DFT results

HSE06 run on WMo4Si3 in I4/mcm, tetragonal, (101)-oriented surface, slab thickness = 10.9 Å finished: calculated band gap = 0.00 eV
HSE06 run on Rb3K2CuAs2 in R-3m, rhombohedral finished: calculated band gap = 1.28 eV
HSE06 run on Sr4Ag in I4/m finished: calculated band gap = 0.00 eV
SCAN+rVV10 run on K3H2F in Immm, orthorhombic finished: calculated band gap = 4.17 eV
HISS run on TiPd2Sn, (100)-oriented film, ~8 Å thick ({110} of the parent tetragonal lattice), outermost Pd replaced by Pt finished: calculated band gap = 0.00 eV
LDA run on FeAl5 in Pmma, orthorhombic, (001)-oriented surface, slab thickness = 20.8 Å finished: calculated band gap = 0.00 eV
PBEsol run on BaBi2O6 in P-31m, trigonal, (10-11)-oriented surface, slab thickness = 14.8 Å finished: calculated band gap = 1.14 eV [experimental value: bulk BaBi2O6 (P-31m): band gap = 2.6 eV (powder, 295 K, diffuse reflectance)]
HSE06 run on MgLaPd2 in R-3m, rhombohedral, (10-10)-oriented surface, slab thickness = 7.8 Å finished: calculated band gap = 0.00 eV
GW (G0W0@HSE06) run on ordered Mg2Si0.25Ge0.75 in Pm-3m, cubic finished: calculated band gap = 0.53 eV
HSE12s run on Y3Al in Pm-3m, (311) surface, 8.5 Å film finished: calculated band gap = 0.00 eV
PBEsol run on ordered Cd0.6Hg0.4Se0.4Te0.6 in Cm, monoclinic, (010)-oriented surface, slab thickness = 9.0 Å finished: calculated band gap = 1.01 eV
HSE06 run on TaNb2 in I4/mmm, tetragonal, (001)-oriented surface, slab thickness = 9.8 Å finished: calculated band gap = 0.00 eV
r²SCAN run on BiSO in I4/mmm, tetragonal, (100)-oriented surface, slab thickness = 5.9 Å finished: calculated band gap = 0.00 eV
r²SCAN+SOC run on VRh2 in Fmmm, orthorhombic finished: calculated band gap = 0.00 eV
PBEsol run on Ru3Ni3GeSi2 in P-62m, hexagonal finished: calculated band gap = 0.00 eV
HSEsol run on Ba2SO in Pnnm, orthorhombic finished: calculated band gap = 3.01 eV
r²SCAN run on HfTi4MoSi4 in P4/m, tetragonal finished: calculated band gap = 0.00 eV
r²SCAN run on AuPS2 in Pm, monoclinic, freestanding sheet, 3-layer slab finished: calculated band gap = 0.69 eV
HISS run on In2AlSb3 in Cmc21, orthorhombic finished: calculated band gap = 0.00 eV
r²SCAN run on Ir2Ni2Cu2AlGa5 in I4mm finished: calculated band gap = 0.00 eV
HSE06 run on NaO4I in C2/c, (001) surface, 5.9 Å film finished: calculated band gap = 4.36 eV
HSE06 run on GeO2 in Pna21, (010) surface, 10.8 Å film finished: calculated band gap = 4.07 eV [experimental value: bulk GeO2 (rutile, P42/mnm): band gap = 4.68 eV]
GAM run on CoTeI in Pmmn, orthorhombic, freestanding sheet, layer count 1 finished: calculated band gap = 0.00 eV
HSE06 run on MgHfZn, (100) film, about 8 Å thick finished: calculated band gap = 0.00 eV